Compound  Symmetry  Theory  PBE0 band gap [eV]  lab value
NaBaBr3  Pnma  PBE0  5.75  -
MgBe2Cl6  C2  PBE0  7.95  -
ordered LiGeBr1.5Cl1.5  R3  PBE0  5.09  -
LaBN2  R-3m  PBE0  4.49  -
ZnPt(CN)4  P42/mcm  PBE0  6.29  -
NaTeO2F  Pnma  PBE0  5.51  -
3R-YCuO2  -  PBE0  4.64  YCuO2 (phase not stated): optical gap 3.5 eV
clinoenstatite-type magnesium metagermanate  -  PBE0  5.33  MgGeO3 (Pbca): optical gap 5.68 eV (polycrystal, 295 K, diffuse reflectance)
RbSrCl3  Pnma  PBE0  7.52  -
LiBeCl3  C2/m  PBE0  8.37  -
hexagonal yttrium oxide  P-3m1  PBE0  6.49  Y2O3 (Ia-3): band gap 5.6 eV (approximate)
BaSiN2  Cccm  PBE0  3.69  BaSiN2 (Cmce): optical gap 4.1 eV (roughly, at an unstated temperature)
double perovskite La2MgZrO6  -  PBE0  6.70  -
monoclinic double perovskite La2MgHfO6  -  PBE0  6.94  -
ordered SrBr0.5Cl1.5  Pn-3m  PBE0  6.94  -
BHS  R3m  PBE0  5.64  -
Y2OS2  P2_1/c  PBE0  4.30  -
Li2SbO(BO3)  Cc  PBE0  5.52  -
InBH4  F-43m  PBE0  4.51  -